Task: estimate the PBE0@PBE result for MgSn₂O₅ in No. 63 (+2% [010] uniaxial strain).
Answer: calculated energy gap 4.1 eV

Task: estimate the GW (G0W0@PBE) result for cubic BaTiO₃ in No. 221 (+1% [001] uniaxial strain).
Answer: calculated energy gap 3.0 eV
In the lab, unstrained BaTiO3 (Pm-3m) shows a band gap of 3.41 eV (thermal gap from high-temperature equilibrium conductivity (above 600 C), conductivity minimum vs PO2).

Task: estimate the LAK result for SnSrTi₂O₆ in No. 99.
Answer: calculated energy gap 1.7 eV

Task: estimate the PBE0 result for MoSSe in P63mc (+2.4% biaxial strain in the (0001) plane).
Answer: calculated energy gap 1.8 eV
Measurements on MoSSe (P3m1) find a band gap of 1.96 eV (film, 1 layer, 13 K, scanning tunnelling spectroscopy).

Q: What does HSE06@PBE give for CdI2-type MgBr₂ ((0001)-plane biaxial strain: +1%, cell clamped out of plane)?
A: The calculated energy gap is 5.4 eV.
As measured, unstrained MgBr2 (P-3m1) has a band gap of 8.2 eV.

Task: estimate the hybrid DFT (HSE06) result for BaSrTi₂O₆ in No. 38 (+1% [100] uniaxial strain).
Answer: calculated energy gap 3.4 eV
In the lab, Ba0.5Sr0.5TiO3 (alloy, Pm-3m) shows an optical gap of 3.2 eV (film, spin-coated at 8000 rpm on Si(100), annealed 850 C, reflectance Tauc plot).

Q: What does PW91 give for TiSiO4 in P-421m?
A: The calculated energy gap is 1.6 eV.

Q: What does PBEsol0 give for TaVO₅ in No. 31?
A: The calculated energy gap is 3.9 eV.

Q: What does DFT (r2SCAN) give for Cu₂HgSiTe₄ in No. 5?
A: The calculated energy gap is 0.5 eV.

Q: What does GW (G0W0@PBE) give for zincblende ZnS?
A: The calculated energy gap is 3.4 eV.
In the lab, ZnS (F-43m) shows a band gap of 3.84 eV (β, zincblende).

Task: estimate the DFT (r2SCAN) result for ScTaO₄ in No. 115.
Answer: calculated energy gap 3.0 eV

Q: What does DFT (PBEsol) give for MoFeGe in No. 189 (remark: not the ground state)?
A: The calculated energy gap is 0.0 eV.